Computed values

Formula	Symmetry	System	Functional	Remark	Result	lab value
W$_{4}$InScCu$_{2}$O$_{16}$	C2, #5	-	HSE06	-	D$_{calc}$ 7.534 g/cm3; mean nearest-neighbour distance 1.872 Å; unit cell dimension a 9.667 Å; lattice constant b 11.76 Å; lattice parameter c 4.956 Å; conventional unit-cell parameter β 90.92 °	-
rock-salt TaC	Fm-3m, #225	-	PBEsol	-	atomic volume 10.9 A^3/atom	volume 11.04 Å³/atom (diffraction)
CuInAl4O8	F-43m	-	r2SCAN	-	formation energy from the elements -2.66 eV atom⁻¹	-
BaSrAg2S2Se	Cm	at 1 GPa	PET-OMat-S+D3(BJ) (machine-learned potential)	-	atomic volume 25.8 A^3/atom	-
Rb2CdO2	I4/mmm	-	PBEsol	-	formation energy from the elements -1.11 eV atom⁻¹	-
Ca2ZnO3	P-3m1	-	DD-RSH-CAM	-	calculated E$_{g}$ (direct) 6.280 eV	-
beta-MgAgSb	-	-	HISS	-	electronic DOS in a window of about ±0.4 eV centered on the Fermi energy 0.227 states/eV per atom	-
AlB2-type TiB$_{2}$	-	biaxially strained by +1.2% in the (10-10) plane	PET-MAD-S 1.6 (machine-learned potential)	without LO-TO splitting	highest Γ-point phonon frequency 802 cm-1	-
Lu$_{2}$YF$_{3}$Br$_{6}$	C2/m, #12	uniaxial strain ε = -1% along [001]	HSE06+D3(BJ)	-	calculated E$_{g}$ (direct) 5.000 eV; energy difference ΔE with respect to the unstrained lattice 0.313 meV/atom; uniaxial stress σ (positive in tension) -0.368 GPa	-
SiC	P3m1, #156	biaxially strained by +1.5% in the (11-20) plane	BEEF-vdW	-	atomic volume 10.7 A^3/atom	unstrained SiC (R3m): volume 10.35 Å³/atom (diffraction)
Cd$_{2}$Ag$_{2}$I$_{3}$Cl$_{3}$	Cm, #8	-	HSE06	-	calculated energy band gap 2.17 eV	-
TiNaCsO$_{3}$	Cmcm, #63	-	MACE-MPA-0 (machine-learned potential)	-	formation energy from the elements -2.54 eV atom⁻¹	-